Simulation summary

[PET-MAD-S 1.6 (machine-learned potential)] ordered Al1.75In0.25NP (Cm), (010) in-plane biaxial strain of +3%: volume = 16.0 Å³ per atom
[PBE] HfTa3C4 (Pm-3m): volume = 11.5 Å³ per atom
[PBE] In2GaAlAs4 (R3m): volume = 26.6 Å³ per atom
[SevenNet-l3i5 (machine-learned potential)] Sn7Si5 (P3m1), uniaxially strained by +2.4% along [11-20]: volume = 29.2 Å³ per atom
[PBEsol] Rb3YF6 (I4/mmm): volume = 23.3 Å³ per atom [measured: volume = 20.16 Å³/atom (diffraction)]
[PBEsol] ordered Al0.5Sc0.25In0.25N (I-4m2): volume = 10.2 Å³ per atom
[PBEsol] ordered Ta0.5Nb0.5C (R-3m): volume = 11.0 Å³ per atom
[r2SCAN] HfP2S6 (Fdd2), (001) in-plane biaxial strain of +0.5%: volume = 27.6 Å³ per atom
[PBE+D3(BJ)] NbW2MoSe8 (P3m1): volume = 20.1 Å³ per atom
[WC] alpha-gallium nitride, uniaxially strained by +2% along [1-100]: volume = 11.5 Å³ per atom [measured: unstrained GaN (P63mc): volume = 11.52 Å³/atom (diffraction)]
[PBE] Na8GaNbO8 (C2/m): volume = 15.7 Å³ per atom
[r²SCAN+D3(BJ)] ordered MoSe0.5Te1.5 (Pm), (001) in-plane biaxial strain of -1%: volume = 24.2 Å³ per atom